First-principles data

- Ca3Ge2S2 (R-3m, No. 166): r²SCAN bulk modulus B0 60 GPa
- CoLiP (P4/nmm, No. 129): r²SCAN bulk modulus B0 75 GPa
- Hf3YN5 (Cmcm, No. 63): GGA-PBEsol bulk modulus B0 219 GPa
- Sr2Mo6O(OH)2S5 (P21/m): GGA-PBEsol bulk modulus B0 28 GPa
- Al5LiSb4Te2 (C2, No. 5): r2SCAN+rVV10 bulk modulus B0 47 GPa
- TiTa5C4 (C2/m): r²SCAN bulk modulus B0 264 GPa
- Sc7GeS5 (Cmcm, No. 63): r2SCAN+rVV10 bulk modulus B0 103 GPa
- In3Ir (Cmcm, No. 63): r²SCAN bulk modulus B0 101 GPa
- BiPt2Y3Pr2 (I-42m, No. 121): GGA-PBEsol bulk modulus B0 63 GPa
- Mg3NiO4 (Cmcm): r2SCAN+U bulk modulus B0 134 GPa
- MoMg2N3 (C2/m, No. 12): r²SCAN bulk modulus B0 185 GPa
- Al9Ba2 (Cmcm, No. 63): r²SCAN bulk modulus B0 55 GPa
- RhCoGe2 (Pmn2_1, No. 31): r²SCAN bulk modulus B0 161 GPa
- CaTiF5 (C2/c): r2SCAN+U+rVV10 bulk modulus B0 77 GPa
- SnSrTe2 (P-3m1, No. 164): r²SCAN bulk modulus B0 39 GPa
- CuCo2O3(OH) (P21/m): r2SCAN+U bulk modulus B0 168 GPa
- Al3SiCN3 (Cmc21): r²SCAN bulk modulus B0 212 GPa
- Sc5Te6 (C2/m, No. 12): r2SCAN+rVV10 bulk modulus B0 56 GPa
- beta-hafnium oxyphosphate: r²SCAN bulk modulus B0 169 GPa
- Bi3Sb2Br15 (Cmc2_1, No. 36): r2SCAN+rVV10 bulk modulus B0 14 GPa
- InZnGeN3 (P2_1, No. 4): r²SCAN bulk modulus B0 165 GPa
- Ba8Mo8O31(O2) (P1): r²SCAN bulk modulus B0 61 GPa
- GaZn3NaS5 (P2_12_12_1, No. 19): r2SCAN+rVV10 bulk modulus B0 61 GPa
- Pd2Y2O5 (P4_2/m, No. 84): r²SCAN bulk modulus B0 158 GPa
- RuNdO3 perovskite: r²SCAN bulk modulus B0 200 GPa
- Ta2Zn2NaF15 (R-3c, No. 167): r²SCAN bulk modulus B0 13 GPa
- Ti2ZrN3 (P3_112, No. 151): r²SCAN bulk modulus B0 275 GPa
- Al2GeSiTe2 (P-3m1, No. 164): r2SCAN+D4 bulk modulus B0 30 GPa
- Zr2O3Te (Pca21): r2SCAN+rVV10 bulk modulus B0 73 GPa
- CdPbTeO6 (C2, No. 5): r²SCAN bulk modulus B0 126 GPa
- wulfenite (lead molybdenum oxide) (I4_1/a, No. 88): r2SCAN+U bulk modulus B0 76 GPa [experimental value: bulk modulus 64 GPa (scheelite, single crystal, single-crystal x-ray diffraction up to 4 GPa)]
- Al2Ga2GeSb2Te (P2_12_12, No. 18): r2SCAN+rVV10 bulk modulus B0 56 GPa